DFT results

At the PBE0@PBE level, a neutral oxygen self-interstitial (O_i) in stishovite (silica) [P4_2/mnm, No. 136] (24 atoms per supercell) shows a calculated largest eigenvalue gap in the neighborhood of the Fermi level of 8.337 eV and a calculated E_gap (HOMO-LUMO) of 8.337 eV. In the lab, undoped SiO2 (P42/mnm) shows an optical gap of 8.75 eV (single crystal, 290 K, optical absorption threshold).

At the PBEsol0 level, CdMnTe2 [Cm, No. 8] shows a calculated largest eigenvalue gap in the neighborhood of the Fermi level of 2.735 eV, a calculated E_gap (HOMO-LUMO) of 2.735 eV and a highest spin magnetic moment among all atomic sites of 4.423 μ_B. Experiment gives CdMnTe2 (alloy, F-43m) a band gap of 2.1 eV (293 K, optical absorption edge).

According to PBE0, B2NP [R3m, No. 160] has a calculated largest eigenvalue gap in the neighborhood of the Fermi level of 1.897 eV and a calculated E_gap (HOMO-LUMO) of 1.897 eV.

At the HSE06@PBE level, an antimony-for-magnesium substitution (SbMg) in CaMgF4 [Cmmm, No. 65] (1-in-4 replacement) shows a calculated largest eigenvalue gap in the neighborhood of the Fermi level of 2.989 eV, a calculated E_gap (HOMO-LUMO) of 2.062 eV, a cell spin magnetic moment of 1 μ_B and a highest spin magnetic moment among all atomic sites of 0.340 μ_B.

According to HSE06@PBE, Zr substituting for Hf (next to 5 S and 1 Se) in a sheet of Hf3S4Se2 (1 in 9) has a calculated largest eigenvalue gap in the neighborhood of the Fermi level of 1.685 eV and a calculated E_gap (HOMO-LUMO) of 1.685 eV.

At the DFT-r2SCAN level, a neutral oxygen vacancy (VO) (site 3 of 4) in ordered Sn0.25Ge0.5Si0.25O2 [Imm2, No. 44] (36 atoms per supercell) shows a calculated largest eigenvalue gap in the neighborhood of the Fermi level of 2.345 eV and a calculated E_gap (HOMO-LUMO) of 2.345 eV.

According to rSCAN, neutral selenium on the tellurium site (SeTe) in Ge3SSeTe [Cm, No. 8] (24 atoms per supercell) has a calculated largest eigenvalue gap in the neighborhood of the Fermi level of 0.412 eV and a calculated E_gap (HOMO-LUMO) of 0.412 eV.

According to LAK, Li16Nb2N8O [R-3, No. 148] has a calculated largest eigenvalue gap in the neighborhood of the Fermi level of 4.175 eV and a calculated E_gap (HOMO-LUMO) of 4.175 eV.

At the TPSS level, AlB4N5 [R3m] shows a calculated largest eigenvalue gap in the neighborhood of the Fermi level of 2.781 eV and a calculated E_gap (HOMO-LUMO) of 2.781 eV.

According to MS2, GaB4P5 [Cm] has a calculated largest eigenvalue gap in the neighborhood of the Fermi level of 0.999 eV and a calculated E_gap (HOMO-LUMO) of 0.999 eV.

At the PBE+D4 level, ordered GaTe0.5Se0.5 [P3m1, No. 156] shows a calculated largest eigenvalue gap in the neighborhood of the Fermi level of 0.289 eV and a calculated E_gap (HOMO-LUMO) of 0.289 eV. Experimentally, GaTe0.5Se0.5 (alloy, monoclinic, C2/m) has a band gap of 1.8 eV (nanostructure, photoluminescence).

According to B3LYP, Al2AsSb [R3m] has a calculated largest eigenvalue gap in the neighborhood of the Fermi level of 1.783 eV and a calculated E_gap (HOMO-LUMO) of 1.783 eV.

According to HSE06@PBE, a tin-for-germanium substitution (SnGe) in ordered Ge0.5Si0.5O2 [Cmmm, No. 65] (1-in-4 replacement) has a calculated largest eigenvalue gap in the neighborhood of the Fermi level of 4.327 eV and a calculated E_gap (HOMO-LUMO) of 4.327 eV.

At the WC level, a neutral nitrogen vacancy (VN) (next to 4 Sc and 2 Y) in YSc4N5 [I4/m, No. 87] (40 atoms per supercell) shows a calculated largest eigenvalue gap in the neighborhood of the Fermi level of 0.202 eV and a calculated E_gap (HOMO-LUMO) of 0.000 eV.

At the mBJ level, an indium-for-silicon substitution (InSi) in ordered Ge0.75Si0.25 [P-3m1, No. 164] (1-in-8 replacement) shows a calculated largest eigenvalue gap in the neighborhood of the Fermi level of 0.492 eV and a calculated E_gap (HOMO-LUMO) of 0.000 eV.

At the DFT-PBEsol level, ordered MgGe0.5Si0.5N2 [Pc, No. 7] shows a calculated largest eigenvalue gap in the neighborhood of the Fermi level of 3.370 eV and a calculated E_gap (HOMO-LUMO) of 3.370 eV.